formula, symmetry, case, functional, remark, E_form [eV/atom], lab value
C16H28N2S2Zn, C2, -, rev-vdW-DF2, doubtful: it includes the strain energy of another functional's geometry, -0.12, -
Ta12FeOs3, I4/mmm, -, DFT-r2SCAN, -, -0.24, -
PbGe3, R3m, -, PET-OMAD-S (machine-learned potential), -, 0.19, -
BeHg4S5, P3m1, -, PET-OMAD-S (machine-learned potential), -, -0.28, -
PbWSSe3, Pm, -, r2SCAN+rVV10, -, -0.35, -
FePtNi14, Amm2, -, DFT-HSE06, doubtful: it includes the strain energy of another functional's geometry, -0.16, -
L21 MnCo2Ge, -, -, SevenNet-l3i5 (machine-learned potential), -, -0.28, "formation enthalpy = -127 kJ/mol (give or take 0.031, at 298 K, by direct synthesis calorimetry)"
NaHg2GaSe3S, Cm, -, DFT-PBEsol, -, -0.51, -
V3Cu, Cmmm, -, RPA@r2SCAN, -, 0.03, -
Pb3Si4C2Ge5, R3m, -, rSCAN, doubtful: it includes the strain energy of another functional's geometry, 0.58, -
Hf2Se3, C2/m, -, mBEEF, -, -1.25, -
Sc5P4Sb, R-3m, -, DFT-r2SCAN, -, -1.57, -
Ag2GeO3, Imm2, -, MACE-MPA-0 (machine-learned potential), -, -0.92, -
Ca2In3GaB4O14, R3, -, SevenNet-0 (machine-learned potential), -, -2.26, -
La3Cu2Ge4, C2/m, -, MACE-MPA-0 (machine-learned potential), -, -0.74, -
CoPtNiSi3, Pmm2, -, RPA@r2SCAN, doubtful: it includes the strain energy of another functional's geometry, -0.20, -
TaRhNi4, F-43m, -, DFT-PBEsol, -, -0.31, -
SrMn2Te3, P-3m1, -, MS2, not the ground state; doubtful: it includes the strain energy of another functional's geometry, -0.66, -
Al3SbAs2, P-3m1, "33% unlike-species pairs, P3m1 ordering", TM, -, -0.13, -
PbGe8Si3, P3m1, -, DFT-PBEsol, -, 0.12, -
La2YIn3Se6, C2/m, -, DFT-PBEsol, -, -1.30, -
PtPd2Ge4, R-3m, -, DFT (LDA), doubtful: it includes the strain energy of another functional's geometry, -0.37, -
LiNi5, R32, "spin-polarized, FM", DFT-PBEsol, -, 0.03, -
BaPbAs, P21/m, -, PET-MAD-S 1.6 (machine-learned potential), -, -0.77, -
HgGeTe, Pmn21, -, DFT-r2SCAN, -, 0.03, -
K2RuCl6, P-3m1, -, GAM, -, -1.15, -
W2AuAl, I4/mmm, -, DFT-HSE06, doubtful: it includes the strain energy of another functional's geometry, 0.21, -
SrCaHf2O6, Pmn21, -, SevenNet-0 (machine-learned potential), -, -3.43, -
Cu2HgSiSe2Te2, Ama2, -, DFT-HSE06, doubtful: it includes the strain energy of another functional's geometry, -0.28, -
TaWRhNi5, Amm2, -, MACE-MPA-0 (machine-learned potential), -, -0.24, -
AgAlSnTe4, I-4, -, optB88-vdW, doubtful: it includes the strain energy of another functional's geometry, -0.26, -
MnPdP, P-62m, -, optB88-vdW, not the ground state; doubtful: it includes the strain energy of another functional's geometry, -0.30, -